Computed values

Rb₃AgPu₂S₆ (space group C2/m)
functional: r2SCAN+rVV10
electron DOS mass m_de: 14 m_e
effective DOS N_c (T = 300 K): 1.4e+21 per cm³
energy distance to the next-lowest conduction band with the same spin orientation: 0.03 eV
hole mass: 3.1 m_e
m*_DOS,h: 6.1 m_e
valence band effective density of states N_v at 300 K: 3.8e+20 per cm³

C₂H₇N₃O₃ (space group Pna2₁)
functional: r2SCAN+rVV10
C11: 40.4 GPa
C12: 14.3 GPa
C13: 35.3 GPa
C22: 24.9 GPa
C23: 19.0 GPa
C33: 76.0 GPa

CoSe₂ (space group C2/m)
functional: r2SCAN meta-GGA
mean atomic volume: 17 Å³ per atom
expt.: CoSe2 (Pa-3): volume 16.76 Å³/atom (diffraction)

inverse trirutile Cr₂WO₆ (space group P4₂/mnm)
functional: r2SCAN+U
max. atomic-sphere spin moment m_s: 2.40 μ_B
stabilization energy of the best altermagnetic state over the best competing magnetic state: -15 meV per magnetic atom
expt.: ordered moment 2.14 μB (for Cr, 4.2 K)

Fe₃Ni₁₂Si (space group P4/mmm)
functional: r2SCAN meta-GGA
total magnetic moment per atom: 1.1 μ_B/atom

Mg₄Ga (space group Imma)
functional: r2SCAN meta-GGA
mean atoms-in-molecules (AIM) basin volume for Mg: 14.5 Å³
mean atoms-in-molecules (AIM) basin volume for Ga: 45.9 Å³

Ca₆CuIn₅ (space group Cmmm)
functional: r2SCAN meta-GGA
number of 3d electrons per copper atom in filled states: 9.9
occupied Cu 3d band centre relative to E_F: -2.46 eV
number of 5s electrons per indium atom in filled states: 1.6
occupied In 5s band centre relative to E_F: -5.28 eV
number of 5p electrons per indium atom in filled states: 2.8
occupied In 5p band centre relative to E_F: -1.55 eV

ZrPt (space group Pnma)
functional: r2SCAN meta-GGA
first-neighbor distance r(Zr–Pt): 2.76 angstrom

La₂IrPt₃Al₄ (space group P4̄m2)
functional: r2SCAN meta-GGA
La-5d N(E_F) per eV per La atom: 1.05
La-4f N(E_F) per eV per La atom: 0.12
Ir-5d N(E_F) per eV per Ir atom: 0.33
Pt-5d N(E_F) per eV per Pt atom: 0.25
Al-3p N(E_F) per eV per Al atom: 0.65

Ca₂Cu₄SnSb₃ (space group P4̄m2)
functional: r2SCAN meta-GGA
number of 3d electrons per copper atom in filled states: 9.8
occupied Cu 3d band centre relative to E_F: -3.25 eV
number of 5s electrons per tin atom in filled states: 1.7
occupied Sn 5s band centre relative to E_F: -7.19 eV
number of 5p electrons per tin atom in filled states: 3.1
occupied Sn 5p band centre relative to E_F: -3.39 eV

Ca₂Ni₂GaC (space group Immm)
functional: r2SCAN meta-GGA
plasma frequency ω_p: 3.82 eV
Fermi velocity v_F (rms): 4.90 ×10⁵ m/s
interconnect figure of merit ρλ: 18.0 ×10⁻¹⁶ Ω m²
plasma frequency along the direction where it is lowest: 1.94 eV
largest principal plasma frequency: 4.69 eV
product of resistivity and electron mean free path along the most favourable axis: 10.9 ×10⁻¹⁶ Ω m²

K₂ZrGe₂O₆ (space group C2/m)
functional: r2SCAN meta-GGA
electron DOS mass m_de: 0.68 m_e
effective DOS N_c (T = 300 K): 1.4e+19 per cm³
ΔE to next CB: 0.43 eV
hole mass: 0.93 m_e
m*_DOS,h: 1.1 m_e
valence band effective density of states N_v at 300 K: 3e+19 per cm³

MgNiPdF₆ (space group P4₂nm)
functional: r2SCAN+U
computed band gap: 2.2 eV

CsRh₂As₂ (space group I4/mmm)
functional: r2SCAN meta-GGA
optical dielectric constant (real part, 633 nm): 11
ε_2 at 633 nm: 6.6

Y2Rh3Cu (space group R-3m)
functional: r2SCAN meta-GGA
reflectance at 450 nm: 58 %
reflectance at 550 nm: 57 %
reflectance at 633 nm: 56 %
reflectance at 650 nm: 57 %

ScNi₂Al₃ (space group P6/mmm)
functional: r2SCAN meta-GGA
resistivity × MFP, worst axis: 19.6 ×10⁻¹⁶ Ω m²

Sr₂Ag₃Ga₄Al (space group P4̄m2)
functional: r2SCAN meta-GGA
spectral position of the reflectivity minimum: 420 nm
reflectivity at the bottom of the spectral dip: 46 %

CaAgGa2 (space group Pnma)
functional: r2SCAN meta-GGA
number of 4d electrons per silver atom in filled states: 9.8
occupied Ag 4d band centre relative to E_F: -5.02 eV
number of 4s electrons per gallium atom in filled states: 1.2
occupied Ga 4s band centre relative to E_F: -6.30 eV
number of 4p electrons per gallium atom in filled states: 2.6
occupied Ga 4p band centre relative to E_F: -2.68 eV

NaCoMnCl₆ (space group C2/c)
functional: r2SCAN+U
mean atoms-in-molecules (AIM) basin volume for Na: 9.7 Å³
mean atoms-in-molecules (AIM) basin volume for Co: 10.6 Å³
mean atoms-in-molecules (AIM) basin volume for Mn: 9.6 Å³
mean atoms-in-molecules (AIM) basin volume for Cl: 29.7 Å³

Ag2AuIn (space group I4/mmm)
functional: r2SCAN meta-GGA
mean interband ε″ (800–2500 nm): 29

La₄NiIr₂ (space group C2/m)
functional: r2SCAN meta-GGA
formation enthalpy: -0.6 eV atom⁻¹

La3Co2 (space group R-3c)
functional: r2SCAN meta-GGA
plasma frequency ω_p: 2.51 eV
Fermi velocity v_F (rms): 3.29 ×10⁵ m/s
interconnect figure of merit ρλ: 28.2 ×10⁻¹⁶ Ω m²
plasma frequency along the direction where it is lowest: 2.43 eV
largest principal plasma frequency: 2.66 eV
product of resistivity and electron mean free path along the most favourable axis: 24.8 ×10⁻¹⁶ Ω m²

MgIr₄Sn₆ (space group I4̄2m)
functional: r2SCAN meta-GGA
resistivity × MFP, worst axis: 86.2 ×10⁻¹⁶ Ω m²

CaAu₁₀Ga₂ (space group Fmmm)
functional: r2SCAN meta-GGA
ε″ (interband, 3 eV): 7.0
ε″ (interband, 5 eV): 5.1